{"formula": "tetragonal CsHINa", "sg": "P4mm", "xc": "r2SCAN meta-GGA", "remark": "without LO-TO splitting", "maximum zone-center phonon frequency (no LO-TO splitting) [cm⁻¹]": 774}
{"formula": "Ga2AlP3", "sg": "I-4m2", "case": "-0.8% biaxial strain in the (001) plane", "xc": "GFN1-xTB (tight binding)", "cell volume per atom [A^3/atom]": 21.9}
{"formula": "cubic SrHfO3", "sg": "Pm-3m", "xc": "r2SCAN meta-GGA", "remark": "doubtful", "E_f [eV/atom]": -3.72, "measured": "SrHfO3 (Pnma): formation enthalpy = -426.26 kcal/mol, or -3.6969 eV/atom (298 K)"}
{"formula": "orthorhombic F₃Mn₂O₉V₄", "sg": "Amm2", "xc": "PBE+U", "cell volume per atom [A^3/atom]": 10.8}
{"formula": "orthorhombic Cu₃Ni₃Sn₂", "sg": "Amm2", "xc": "DFT-LDA", "remark": "doubtful: it includes the strain energy of another functional's geometry", "E_f [eV/atom]": -0.08}
{"formula": "monoclinic AlLa₂O₆Sc", "sg": "C2/m", "case": "fixed La₂LuAlO₆ cell", "xc": "DFT-LDA", "electron effective mass m* [m_e]": 1.01}
{"formula": "rhombohedral InN₂Sc", "sg": "R3m", "xc": "PET-MAD-S 1.6+D3(BJ) (machine-learned potential)", "lowest optical phonon frequency at Γ (imaginary shown as negative) [cm⁻¹]": 106.3}
{"formula": "tetragonal Cu₂GaInS₄", "sg": "I4̄", "xc": "DFT (PBE)", "lattice parameter a [Å]": 5.471, "c-axis lattice parameter [Å]": 10.95, "D_calc [g/cm^3]": 4.456, "avg. NN distance r_NN [Å]": 2.345, "minimum first-shell distance around Cu [Å]": 2.318, "longest Cu bond length in the first coordination shell [Å]": 2.334}
{"formula": "rhombohedral F₁₂Fe₃Rb₂Sn", "sg": "R3̄m", "xc": "r2SCAN meta-GGA", "magnetization M [Bohr magnetons per atom]": 0.22}
{"formula": "cubic BiO₆Pb₂Sc", "sg": "Fm3̄m", "xc": "MACE-MPA-0 (machine-learned potential)", "cell volume per atom [A^3/atom]": 14.7}
{"formula": "hexagonal MoS₄W", "sg": "P6̄m2", "xc": "DFT-LDA", "E_f [eV/atom]": -1.08}
{"formula": "hexagonal SSeW", "sg": "P6̄m2", "case": "(0001)-plane biaxial strain: -3%", "xc": "PBE+D3(BJ)", "remark": "without LO-TO splitting", "maximum zone-center phonon frequency (no LO-TO splitting) [cm⁻¹]": 438, "measured": "SSeW (Janus 2H-type monolayer, P3m1): highest zone-centre phonon = 423 cm⁻¹ (monolayer, 10 K, Raman)"}
{"formula": "tetragonal CdFeO₂", "sg": "P4/mmm", "xc": "PET-OMat-S (machine-learned potential)", "cell volume per atom [A^3/atom]": 12.7}
{"formula": "fcc Ag", "xc": "TPSS", "DOS within ~0.2 eV of E_F [states/eV per atom]": 0.265, "Fermi-surface average of v_F [10⁵ m/s]": 14.18}
{"formula": "zinc-blende GaP", "xc": "SevenNet-l3i5 (machine-learned potential)", "remark": "without LO-TO splitting", "maximum zone-center phonon frequency (no LO-TO splitting) [cm⁻¹]": 290, "measured": "highest zone-centre phonon = 365 cm⁻¹ (zincblende, quoted experimental phonon frequency)"}
{"formula": "trigonal S₂SeSn₃", "sg": "P3̄m1", "case": "fixed Pb₃S₂Se cell", "xc": "DFT (PBEsol)", "lowest optical phonon frequency at Γ (imaginary shown as negative) [cm⁻¹]": -69.60}